Calculated properties

## BeZn4Se3Te2 in Imm2, -1.5% uniaxial strain along [010], other dimensions held
r2SCAN meta-GGA results
remark: without LO-TO splitting
highest zone-center phonon: 490 cm-1

## Ca2AuBi intermetallic in Fm-3m, -2.25% biaxial strain in the (001) plane
r2SCAN meta-GGA results
remark: without LO-TO splitting
highest zone-center phonon: 187 cm-1

## Zn2SnTe2Se2 in P2, at 2 GPa
r2SCAN meta-GGA results
remark: without LO-TO splitting
highest zone-center phonon: 223 cm-1

## InGa3NP2As in Pmm2, -3% biaxial strain in the (001) plane
r2SCAN meta-GGA results
remark: without LO-TO splitting
highest zone-center phonon: 570 cm-1

## TiVInC (titanium vanadium indium carbide) in P-6m2
PET-OMAD-S (machine-learned potential) results
remark: without LO-TO splitting
highest zone-center phonon: 682 cm-1

## RbHS (rubidium bisulfide) in Cmcm, at 3 GPa, started as Ama2
DFT (PBEsol) results
remark: without LO-TO splitting
highest zone-center phonon: 2534 cm-1

## CaZn2Sn intermetallic in Fm-3m
BEEF-vdW results
remark: without LO-TO splitting
highest zone-center phonon: 163 cm-1

## Cd2Zn2Se3Te in C2
r2SCAN meta-GGA results
remark: without LO-TO splitting
highest zone-center phonon: 207 cm-1

## MgHg4Te5 in I-4m2
DFT (PBEsol) results
remark: without LO-TO splitting
highest zone-center phonon: 257 cm-1

## Sc4SiSe3 in I4/mmm, -2% uniaxial strain along [100]
DFT (PBEsol) results
remark: without LO-TO splitting
highest zone-center phonon: 369 cm-1

## Mg2Sc6C (magnesium scandium carbide) in Fm-3m
DFT (PBEsol) results
remark: without LO-TO splitting
highest zone-center phonon: 459 cm-1

## WRuIr2 in I4/mmm
MACE-MPA-0 (machine-learned potential) results
remark: without LO-TO splitting
highest zone-center phonon: 191 cm-1

## β1-trinickel silicide, +4.5% shear strain between [110] and [001]
BEEF-vdW results
remark: without LO-TO splitting
highest zone-center phonon: 329 cm-1

## IF3 (iodine(III) fluoride) in Cmc21, at 4 GPa
rVV10 results
remark: without LO-TO splitting
highest zone-center phonon: 548 cm-1

## PtCu3 intermetallic in C2/m, on the lattice of PtAu3
r2SCAN meta-GGA results
remark: without LO-TO splitting
highest zone-center phonon: 117 cm-1

## Mg2Cd2ZnSe5 (magnesium cadmium zinc selenide) in Imm2
HSE06 hybrid DFT results
remark: without LO-TO splitting
highest zone-center phonon: 297 cm-1

## BaTiAs2 (barium titanium arsenide) in P63/mmc, +3.6% biaxial strain in the (0001) plane, other dimensions held
HSE06 hybrid DFT results
remark: without LO-TO splitting
highest zone-center phonon: 246 cm-1

## TiPtCu2 intermetallic in P4/mmm
HSE06 hybrid DFT results
remark: without LO-TO splitting
highest zone-center phonon: 234 cm-1

## CuAl2-type CuIn2
HSE06 hybrid DFT results
remark: without LO-TO splitting
highest zone-center phonon: 168 cm-1

## RbK2LaBr6 in R3, -1% biaxial strain in the (0001) plane
r2SCAN meta-GGA results
remark: without LO-TO splitting
highest zone-center phonon: 160 cm-1

## HfSn2O6 (hafnium tin oxide) in R-3, at 2 GPa
HSE06+D3(BJ) results
remark: without LO-TO splitting
highest zone-center phonon: 644 cm-1

## β-gallium sesquioxide in C2/m
r2SCAN meta-GGA results
remark: without LO-TO splitting
highest zone-center phonon: 761 cm-1
lab value: highest zone-centre phonon 766.9 cm⁻¹ (monoclinic beta, single crystal, 293 K, polarized micro-Raman)

## β1-Cu3Al in Fm-3m
DFT (PBEsol) results
remark: without LO-TO splitting
highest zone-center phonon: 297 cm-1

## BaSeSO6 in R3, +0.8% biaxial strain in the (0001) plane
rVV10 results
remark: without LO-TO splitting
highest zone-center phonon: 1166 cm-1

## CuPtAgAl intermetallic in F-43m
r2SCAN meta-GGA results
remark: without LO-TO splitting
highest zone-center phonon: 233 cm-1

## La3In2Ge (lanthanum indium germanide) in P-3m1
MACE-MPA-0 (machine-learned potential) results
remark: without LO-TO splitting
highest zone-center phonon: 136 cm-1

## Nb3TiCN3 in P4mm
PET-OMAD-S (machine-learned potential) results
remark: without LO-TO splitting
highest zone-center phonon: 630 cm-1

## SrGa2B2N in I4/mmm, at 5 GPa
HSE06 hybrid DFT results
remark: without LO-TO splitting
highest zone-center phonon: 1348 cm-1

## CsHO in Cmc21, on the lattice of FrHO
r2SCAN meta-GGA results
remark: without LO-TO splitting
highest zone-center phonon: 3689 cm-1

## Fr2SnCl4 (francium tin chloride) in I4/mmm, on the lattice of Fr2GeCl4
r2SCAN meta-GGA results
remark: without LO-TO splitting
highest zone-center phonon: 190 cm-1

## Sr2AgGa in Amm2
MACE-MPA-0 (machine-learned potential) results
remark: doubtful: it relaxed to a cell whose proportions differ from the given one's by over 8%; without LO-TO splitting
highest zone-center phonon: 134 cm-1

## WRh2Al intermetallic in P4/mmm
r2SCAN meta-GGA results
remark: without LO-TO splitting
highest zone-center phonon: 349 cm-1